First-principles data

Crystal & Symmetry & Functional & Remark & Energy of formation [eV per atom] & experiment \\
\hline
LiCu2Ge & Fm-3m & DFT-PBEsol & - & -0.20 & - \\
Li$_2$AlGaTe$_4$ & I$\bar{4}$ & DFT-PBEsol & - & -0.62 & - \\
TlLi$_2$Sb & Fm$\bar{3}$m & DFT-PBEsol & - & -0.44 & - \\
cubic ZrN & - & AM05 & - & -2.09 & formation enthalpy -87 kcal/mol, or -1.89 eV/atom (298 K) \\
TaPt$_2$Al & P4/mmm & DFT (LDA) & - & -0.85 & - \\
Ta3NbC2 & P3m1 & DFT-PBEsol & - & -0.64 & - \\
AgTaW$_2$ & Cmm2 & DFT-PBEsol & - & 0.20 & - \\
LiLuO$_2$ & I4$_1$/amd & DFT-PBEsol & - & -3.01 & - \\
AuCu3-type LaSn$_3$ & - & WC & - & -0.64 & formation enthalpy -242.8 kJ/mol (powder, direct calorimetry) \\
C15 LaRh$_2$ & Fd$\bar{3}$m & DFT-PBE & - & -0.67 & - \\
TaNbC$_2$ & P4/mmm & DFT-PBEsol & - & -0.66 & - \\
WRu$_2$Pt & Fm$\bar{3}$m & r2SCAN+SOC & - & 0.20 & - \\
SbGaP$_2$ & R3m & DFT (LDA) & doubtful: it includes the strain energy of another functional's geometry & 0.08 & - \\
TiNbN$_2$ & P$\bar{6}$m2 & DFT (r2SCAN) & - & -1.46 & - \\
Ru2Al3 & I4/mmm & MACE-MPA-0 (machine-learned potential) & - & -0.70 & - \\
SrCd$_2$As$_2$ & P$\bar{3}$m1 & DFT-PBEsol & - & -0.62 & - \\